Calculated properties

Ba2SrO3 (space group Immm); HSE06 hybrid DFT; formation energy: -2.65 eV/atom
LuTi2Al3Ga (space group Fmm2); GGA-PBEsol; formation energy: -0.46 eV/atom
NbWSSe3 (space group P3m1), (0001) biaxial strain, ε = +1.6%; rVV10; lowest optical phonon at the zone centre (negative if imaginary): 20.18 cm⁻¹
VRuAs (space group F-43m); r2SCAN meta-GGA; volume: 15.8 Å³/atom
GaAlB2N4 (space group R3m); GGA-PBEsol; hole mass (harmonic mean over directions): 0.633 m_e; shear modulus (Hill average): 135.4 GPa; Young's modulus (Hill average): 344.5 GPa; elastic constant C11: 414.8 GPa; elastic constant C12: 175.0 GPa
SnGeSi4 (space group I-4m2); DFT-LDA; volume: 22.1 Å³/atom
SnCd4Se5 (space group I-4); r2SCAN meta-GGA; mean electron effective mass: 2.05 m_e
Lu2S (space group P63mc); SevenNet-l3i5 (machine-learned potential); lowest optical phonon at the zone centre (negative if imaginary): 46.64 cm⁻¹
germanium disulfide (space group Fdd2), +1.6% [010] uniaxial strain; GGA-PBEsol; volume: 27.8 Å³/atom; vs experiment: unstrained GeS2 (Fdd2): volume = 24.82 Å³/atom (diffraction)
TiAl6 (space group C2/m); BEEF-vdW; volume: 16.4 Å³/atom
Nb6Pt3CuNi2 (space group C2/m); HISS; volume: 15.1 Å³/atom
LaScO2S (space group P4mm); GGA-PBEsol; elastic Debye temperature: 367.6 K
BaSrCuAs2 (space group Cmc21), +1.5% shear, axes [001] and [010]; AM05; computed band gap: 0.00 eV
MgZr3 (space group I4/mmm), +1.5% (001) biaxial strain, out-of-plane dimension fixed; HSE06 hybrid DFT (remark: doubtful: the average over energy may be far from the value at the Fermi level itself, and can even change the other way); density of states within about 0.2 eV of the Fermi level: 0.598 states/eV per atom
BTaO4 (space group F-43m); MS0; mean electron effective mass: 0.65 m_e
ZnHg3S4 (space group Amm2); r2SCAN meta-GGA (remark: without LO-TO splitting); highest zone-center phonon frequency: 303 cm-1